DFT results

cubic Cs2SrMgBr6 (Fm-3m, no. 225); MACE-MPA-0+D3(BJ) (machine-learned potential); formation energy from the elements -2.12 eV/atom
trigonal Zr2Ni3CuGa2 (11-20) surface (P3m1, no. 156), 6.1 Å thick film; HSE06; work function 4.42 eV
orthorhombic HgZn2SSe2 (010) surface (Imm2, no. 44), 8.1 Å thick film; MS1; E_vac − E_VBM 5.43 eV
monoclinic BaSbAs2 (C2/m, no. 12), Pb substitutional on Sb (Pb_Sb), 1 in every 8 substituted; LDA (remark: doubtful: it includes the strain energy of another functional's geometry); energy of substitution 0.12 eV
rhombohedral Ta3V3Rh2 (10-10) surface (R32, no. 155), 6.0 Å thick film; r2SCAN+SOC; work function 4.10 eV
trigonal La6IrTe2 (P31m, no. 157), neutral Ir antisite on the Te site (Ir_Te), 27-atom supercell, referenced to the pure elements; PET-OMat-S (machine-learned potential); formation energy E_f 2.18 eV
ZnC (P-3m1), Si substituting for C, 1 in 18; r2SCAN+D3(BJ); cell parameter a 2.506 Å; c-axis lattice parameter 9.447 Å; avg. dopant–NN distance (3 neighbors) 1.767 Å; ΔV/V (per-atom volumes) 0.398 %
Pt4Ni3PdAu4Ga4 (I4mm); HSE06; formation energy from the elements -0.39 eV/atom
orthorhombic Hf3TiPt6Ni6 (Fmm2, no. 42); PBEsol (remark: doubtful: the average over energy may be far from the value at the Fermi level itself, and can even change the other way); electronic DOS in a window of about ±0.4 eV centered on the Fermi energy 0.409 states/eV per atom
monoclinic CsMgTlTe2 (010) surface (C2/m, no. 12), 7.0 Å thick film; HSEsol; calculated minimum direct band gap 2.347 eV
Li5GaS4 (P21/m), I substituting for S (site 1 of 3), 1 in 16; r2SCAN; total spin magnetic moment of the cell 1 μB; maximum spin magnetic moment on a single atom 0.247 μB
CaYCuTe3 (P21/m); PBEsol; bulk modulus B 41 GPa
cubic HfFe5 (F-43m, no. 216); PBEsol; elastic stiffness c44 103.1 GPa; maximum spin magnetic moment on a single atom 2.821 μB; ν_VRH 0.289; isotropic aggregate VP 5.558 km/s; transverse acoustic velocity vT in polycrystalline form 3.026 km/s; Debye temperature from elastic constants 432.9 K
tetragonal ZnO (I4cm, no. 108); r2SCAN; cell volume per atom 13.2 Å³/atom; vs experiment: ZnO (P63mc): volume 11.90 Å³/atom (293 K, diffraction)
tetragonal CaRuAsF (101) surface (P4/nmm, no. 129), 10.8 Å thick film; r2SCAN; electronic DOS in a window of about ±0.2 eV centered on the Fermi energy 0.281 states/eV per atom
Ti2AlC MAX phase (P63/mmc, no. 194), Bi substitutional on Ti (Bi_Ti), 1 in every 16 substituted; r2SCAN+SOC (remark: doubtful: it includes the strain energy of another functional's geometry); energy of substitution 5.64 eV
rhombohedral CdHg3ZnTe5 (R3m, no. 160); PET-OMat-S (machine-learned potential); cell volume per atom 35.3 Å³/atom
rhombohedral Mg2Cd2S3Te (R3m, no. 160), As substitutional on Te (As_Te), 1 in every 4 substituted; HSE06; calculated ε(lowest unoccupied) − ε(highest occupied) 0.000 eV
CaF2-type NiSi2, Ta substitutional on Ni (Ta_Ni), 1 in every 8 substituted; optB88-vdW (remark: doubtful: it includes the strain energy of another functional's geometry); energy of substitution 2.54 eV
orthorhombic ScTiNi (Pnma, no. 62); PBEsol; electronic DOS in a window of about ±0.4 eV centered on the Fermi energy 0.862 states/eV per atom
orthorhombic CdHg2SeTe2 (010) surface (Cmc21, no. 36), 7.8 Å thick film; HSE12s; electron affinity 4.06 eV
tetragonal V2MoCr (P4/mmm, no. 123); PBEsol; lowest optical phonon frequency at Γ (imaginary shown as negative) 160.4 cm-1
cubic Mg2NiAg (110) surface (Fm-3m, no. 225), 11.1 Å thick film; HSE06; electronic DOS in a window of about ±0.2 eV centered on the Fermi energy 0.350 states/eV per atom
Al2Ga2Se3S2 (Cm); MS0 (remark: doubtful: it includes the strain energy of another functional's geometry); energy of mixing ΔE_mix (reference states: Al4Se3S2 and Ga4Se3S2, both in space group C2/m) -50.40 meV/atom